{"compound": "BeGeAs2", "space_group": "R3m", "system": "(11-20) surface, 3.8 Å film", "method": "PBE+D3(BJ)", "ionization energy [eV]": 5.30}
{"compound": "Li₂PtF₆", "space_group": "P4₂/mnm", "system": "(0 0 1) surface plane, 9.2 Å film", "method": "rSCAN", "ionization energy [eV]": 7.54}
{"compound": "AlNbO₄", "space_group": "Pbcn", "system": "(0 1 0) surface plane, 11.3 Å film", "method": "r2SCAN+D3(BJ)", "ionization energy [eV]": 7.13}
{"compound": "3R-MoS2", "space_group": "R3m", "system": "sheet, 3 layers", "method": "rVV10", "remark": "doubtful", "ionization energy [eV]": 5.44, "measured": "MoS2 (2H monolayer, P63/mmc): ionisation energy = 6.02 eV (monolayer, UPS)"}